First-principles data

Si2N2O in Cmc21, +1.5% shear strain between [001] and [100] | PBE | E_strain 0.504 meV/atom | tangential stress 0.887 GPa
Pb2SSe in Amm2 | rev-vdW-DF2 | V/N 27 Å^3/atom
Be2HgSeTe2 in I-4m2 | WC (remark: doubtful) | G_VRH 27.72 GPa | VRH-averaged elastic modulus E 73.07 GPa | elastic stiffness c11 106.0 GPa | elastic stiffness c12 37.97 GPa | elastic stiffness c13 55.63 GPa | elastic stiffness c33 91.43 GPa
Bi2Sb2SeS3Te2, sheet | PBE | EA 4.7 eV
MoWS4, 2D sheet, +2% uniaxial strain along a shortest lattice vector | PBEsol | EA 4.1 eV
InB4As5 in R3m | GFN1-xTB (tight binding) | V/N 15 Å^3/atom
NbSiC2 in P3m1, -1.5% uniaxial strain along [1-100] | PBEsol | mean transverse strain ε_trans 0.362 %
NiCo2Cu in I4/mmm | PBE | bare c-axis plasma frequency ωp,c 6.067 eV | direction-averaged ρλ 6.632 10⁻¹⁶ Ω m² | product of resistivity and electron mean free path in the ab plane 6.460 10⁻¹⁶ Ω m² | ρλ along the c-axis 7.004 10⁻¹⁶ Ω m²
CoMoTi2 in P4/mmm | EAM (force field) | wavenumber of the lowest-lying optical phonon at the Brillouin zone centre (negative if imaginary) 151.6 1/cm
TaSn2S3Se3 in P3m1, at 1 GPa | PBE+D3(BJ) | cell parameter a 3.612 Å | unit cell dimension c 17.46 Å | calculated density 6.325 g cm⁻³ | average distance from each atom to its closest neighbor 2.596 Å | distance from tantalum to the closest atom in its first coordination shell 2.621 Å | longest center-to-vertex distance in the Ta coordination polyhedron 2.623 Å
TiCdO3 in R3c | PBE | calculated density 5.902 g cm⁻³ | average distance from each atom to its closest neighbor 1.948 Å | cell parameter a 5.400 Å | unit cell dimension c 13.92 Å | average Cd-site bond length (6 nearest neighbors) 2.363 Å [lab value: TiCdO3 (orthorhombic, Pnma): density 6.5 g/cm³ (298 K)]
PtS2 in P-3m1, +2% biaxial strain in the (0001) plane | r2SCAN+rVV10 (remark: doubtful: it relaxed to a cell whose proportions differ from the given one's by over 8%) | wavenumber of the lowest-lying optical phonon at the Brillouin zone centre (negative if imaginary) 293.4 1/cm
Mo3N2 in R3m | r²SCAN | near-Fermi-level density of states (DOS, window half-width ≈ 0.2 eV) 0.529 states/eV per atom
AlGa6InN8 in Cm, -3% uniaxial strain along [100] | PBEsol | V/N 12 Å^3/atom
matlockite-type BaFI, +1.6% uniaxial strain along [100], other dimensions held | PBEsol (remark: doubtful) | direction-averaged hole mass mh (harmonic mean) 0.897 m_e
Al2GaScSb4 in P4/mmm | PBEsol | computed bandgap 0.0 eV
CdMg5S6 in Cmm2 | PBEsol (remark: doubtful: it includes the strain energy of another functional's geometry) | formation energy per atom -1.0 eV/atom
orthorhombic ZnGeN2 in Pna21, +3% biaxial strain in the (001) plane | PBEsol | V/N 12 Å^3/atom [lab value: unstrained ZnGeN2 (Pna21): volume 11.40 Å³/atom (diffraction)]
Ba3ZrTi2O9 in Cmmm | rigid-ion Morse (force field) | V/N 13 Å^3/atom
ZnPbSSe in R3m | PBE | direction-averaged hole mass mh (harmonic mean) 1.216 m_e | G_VRH 14.76 GPa | VRH-averaged elastic modulus E 39.44 GPa | elastic stiffness c11 65.69 GPa | elastic stiffness c12 31.07 GPa
Fe6TaSi6 in P6/mmm | PET-OMat-S (machine-learned potential) (remark: not the ground state) | V/N 12 Å^3/atom
ZnMgO2 in R3m, at 2 GPa | PBEsol | computed bandgap 1.6 eV [lab value: ZnMgO2 (alloy, P63mc): band gap 4.5 eV (film)]
Na2PtO3 in Fddd, -3% biaxial strain in the (001) plane | PET-MAD-S 1.6 (machine-learned potential) | E_strain 13.72 meV/atom | average in-plane stress (tensile positive) -6.949 GPa
clinopyroxene MgGeO3 in C2/c, +3.6% uniaxial strain along [001] | PBEsol | V/N 11 Å^3/atom [lab value: unstrained MgGeO3 (C2/c): volume 10.88 Å³/atom (293 K, diffraction)]
LuSi2NbO8 in I-4m2, -3% biaxial strain in the (001) plane | HSE06@PBE | computed minimum vertical band gap 5.417 eV
VMnO3 in R-3, at 1.5 GPa | HSEsol | largest local spin magnetic moment μ_spin 4.014 μB
SnCdSiGeO7 in P1, +1.2% uniaxial strain along [010] | r²SCAN | E_strain 0.697 meV/atom | uniaxial stress (+ tensile, − compressive) 1.649 GPa
TiNbBa2O6 in P4/mmm | PBEsol | near-Fermi-level density of states (DOS, window half-width ≈ 0.2 eV) 0.216 states/eV per atom
In2AsSb in R-3m, -1% biaxial strain in the (10-10) plane | PBE | V/N 26 Å^3/atom
GeSi2O6 in C2 | PET-OMAD-S (machine-learned potential) | wavenumber of the lowest-lying optical phonon at the Brillouin zone centre (negative if imaginary) 120.0 1/cm
BP in F-43m, on the lattice of BAs | GW (G0W0@PBE) | computed bandgap 2.1 eV [lab value: unstrained BP (F-43m): band gap 2.0 eV (298 K)]
Al4PAs3 in Pmm2 | r²SCAN (remark: doubtful) | direction-averaged hole mass mh (harmonic mean) 0.292 m_e